Calculated properties

formula & symmetry & case & method & remark & result & measured \\
\hline
Cs2CuSbF6 & P4/mmm & at 5 GPa & AM05 & - & V/N 17 A^3/atom & - \\
scheelite-type HfGeO4 & - & P = 5 GPa & LAK & - & V/N 10 A^3/atom & HfGeO4 (I41/a) at ambient pressure: volume 10.34 Å³/atom (diffraction) \\
α-Zr2N2S & - & - & PBEsol & - & m_e* 0.42 m_0 & - \\
monoclinic Al4Cu3NiTi4 & #6 & - & PBE & - & unit-cell parameter a 4.975 Å; lattice parameter b 8.067 Å; c 4.981 Å; density ρ 5.192 g/cm³; avg. NN distance r_NN 2.548 Å; β angle of the conventional unit cell 118.6 ° & - \\
monoclinic AgPS3 & #12 & - & PBE & - & calculated E_g (direct) 1.676 eV & - \\
Sr2ZrSnO6 & Pmna & - & optB86b-vdW & - & m_e* 0.40 m_0 & - \\
SnSeTe & P3m1 & - & PET-OMat-S (machine-learned potential) & doubtful: it includes the strain energy of another functional's geometry & formation energy -0.2 eV per atom & - \\
tetragonal GaFe2Mn & #139 & - & MACE-MPA-0 (machine-learned potential) & - & V/N 12 A^3/atom & - \\
SiO2 & Ima2 & +1.5% uniaxial strain along [100] & PET-MAD-S 1.6 (machine-learned potential) & - & V/N 18 A^3/atom & unstrained SiO2 (P3121): volume 12.56 Å³/atom (diffraction) \\
orthorhombic CrTmSi2O7 & #67 & - & PBE+U & - & V/N 11 A^3/atom & - \\
hexagonal SbBN2 & #187 & using the AlBN2 cell parameters & rev-vdW-DF2 & - & avg. NN distance r_NN 1.788 Å; Sb-site bond length averaged over the 3 nearest neighbours 1.917 Å & - \\
trigonal BiIn6Au2 & #164 & - & SevenNet-0 (machine-learned potential) & - & bulk elastic modulus 38 GPa & - \\
tetragonal SrBaSbCl & #123 & - & r2SCAN & - & V/N 37 A^3/atom & - \\
tetragonal ZnBaAsF & #129 & - & r2SCAN & - & V/N 21 A^3/atom & - \\
litharge (PbO) & - & - & r2SCAN+rVV10 & - & V/N 20 A^3/atom & volume 19.83 Å³/atom (295 K, diffraction) \\
tetragonal ReHfBa2O6 & #123 & - & PBE & - & electronic density of states near the Fermi level (within about 0.2 eV) 0.267 states/eV per atom & - \\